orthorhombic Zr3VC4 (Cmmm)
functional: PET-OMAD-S (machine-learned potential)
mean atomic volume: 11.7 Å³/atom

VCrC (P3m1)
functional: rMS-RPBEl
mean atomic volume: 10.2 Å³/atom

hexagonal YAg (P63/mmc)
functional: LDA
mean atomic volume: 24.9 Å³/atom
experiment: YAg (Pm-3m): volume 23.70 Å³/atom (diffraction)

orthorhombic Mg3Se2Te (Imm2)
functional: PET-MAD-S 1.6 (machine-learned potential)
mean atomic volume: 28.6 Å³/atom

triclinic NaZnCdAlSe3S (P1)
functional: MACE-MPA-0 (machine-learned potential)
mean atomic volume: 25.9 Å³/atom

rhombohedral TlS3Cl (R3m)
functional: LDA
mean atomic volume: 25.4 Å³/atom

tetragonal Mg3ZnZr4Bi4 (I4mm)
functional: BEEF-vdW
mean atomic volume: 24.8 Å³/atom

t-HfO2, +1.2% equibiaxial strain in (100)
functional: HSE
mean atomic volume: 11.0 Å³/atom
experiment: unstrained HfO2 (P21/c): volume 11.53 Å³/atom (diffraction)

NbRh2Al (Fm-3m)
functional: r²SCAN
mean atomic volume: 14.9 Å³/atom

tetragonal Nb2In (I4/mmm)
functional: GGA-PBEsol
mean atomic volume: 18.8 Å³/atom

Rb2TeO2F4 (I4/m), -2.4% uniaxial strain along [001]
functional: SevenNet-l3i5 (machine-learned potential)
mean atomic volume: 20.6 Å³/atom

tetragonal Nb6Mn4AgPd (I4/mmm)
functional: optB86b-vdW
mean atomic volume: 15.2 Å³/atom

Au2AgZn (P4/mmm), at 16 GPa
functional: MS-B86bl
mean atomic volume: 14.8 Å³/atom

tetragonal BiNbO4 (I41/a)
functional: r²SCAN+rVV10
mean atomic volume: 13.2 Å³/atom
experiment: BiNbO4 (P-1): volume 13.55 Å³/atom (diffraction)

Y6NbO12 (R-3)
functional: GGA-PBEsol
mean atomic volume: 13.3 Å³/atom

CuAlBr4 (I-4)
functional: mBEEF
mean atomic volume: 31.5 Å³/atom
experiment: CuAlBr4 (P-42c): volume 29.04 Å³/atom (293 K, diffraction)